Computed values

r²SCAN gives Zn<sub>2</sub>Ti<sub>3</sub>O<sub>8</sub> (P2<sub>1</sub>/c, No. 14) a bulk modulus of 104 GPa.
r²SCAN gives TaNbMoAu (P4/nmm, No. 129) a bulk modulus of 213 GPa.
r²SCAN gives Fe3InN (Pm-3m) a bulk modulus of 153 GPa.
r²SCAN+rVV10 predicts that Si2O3NH (P31) has a bulk modulus of 49 GPa.
r²SCAN+U+rVV10 predicts that Fe2O2(OH)2·H2O (P21) has a bulk modulus of 108 GPa.
GGA-PBEsol gives AlNb<sub>2</sub>O<sub>6</sub> (P4<sub>2</sub>/mnm, No. 136) a bulk modulus of 240 GPa.
r²SCAN predicts that Cr<sub>4</sub>Al (R-3m, No. 166) has a bulk modulus of 114 GPa.
r²SCAN gives Mn<sub>2</sub>AgAl (Fm-3m, No. 225) a bulk modulus of 97 GPa.
r²SCAN predicts that YMnScGaO<sub>6</sub> (P31m, No. 157) has a bulk modulus of 183 GPa.
r²SCAN+rVV10 predicts that Mg<sub>3</sub>Mo<sub>2</sub>O<sub>8</sub>F<sub>2</sub> (R-3m, No. 166) has a bulk modulus of 33 GPa.
r²SCAN predicts that FeO<sub>3</sub> (Pm-3m, No. 221) has a bulk modulus of 138 GPa.
r²SCAN+U predicts that Li4Mn8Fe3GaO16 (P-4m2) has a bulk modulus of 100 GPa.
r²SCAN gives Al4SiC4 (P63mc) a bulk modulus of 163 GPa. Experiment gives Al4SiC4 (P63mc) a bulk modulus of 182 GPa (powder, 295 K, energy-dispersive synchrotron X-ray diffraction to 6 GPa).
r²SCAN+rVV10 predicts that In<sub>2</sub>TeSe<sub>2</sub> (I4<sub>1</sub>md, No. 109) has a bulk modulus of 18 GPa.
r²SCAN predicts that Be<sub>4</sub>Al<sub>4</sub>C<sub>5</sub> (P-3m1, No. 164) has a bulk modulus of 181 GPa.
r²SCAN gives cuprous selenide (P4<sub>3</sub>2<sub>1</sub>2, No. 96) a bulk modulus of 85 GPa.
r²SCAN gives Zn2(SeO3)(SeO4) (P1) a bulk modulus of 41 GPa.
r²SCAN predicts that Ta<sub>2</sub>BeC (P6<sub>3</sub>/mmc, No. 194) has a bulk modulus of 200 GPa.
r²SCAN predicts that Cu2AgSn (Pmmn) has a bulk modulus of 109 GPa.
r²SCAN predicts that Fe<sub>3</sub>Ni<sub>24</sub>Ge<sub>4</sub>Sb (Pm-3m, No. 221) has a bulk modulus of 200 GPa.
r²SCAN+rVV10 gives C16TeS2 (P1) a bulk modulus of 100 GPa.
r²SCAN gives SrLaAlO4 (I4mm) a bulk modulus of 161 GPa.
r²SCAN gives PtAlO<sub>2</sub> (R-3m, No. 166) a bulk modulus of 239 GPa.
r²SCAN predicts that Ca3Ti2VN6 (P-3m1) has a bulk modulus of 194 GPa.